Calculated properties

AuScGe (P4/nmm), (100)-oriented surface, 11.9 Å film
functional: PW91
workfunction: 3.78 eV

orthorhombic germanium monosulfide (Pnma), sheet, 3 layers
functional: HSE06@PBE
calculated band gap: 2.16 eV
lab value: GeS (Pnma): band gap = 1.6 eV (nanostructure, 60 layers, absorption edge)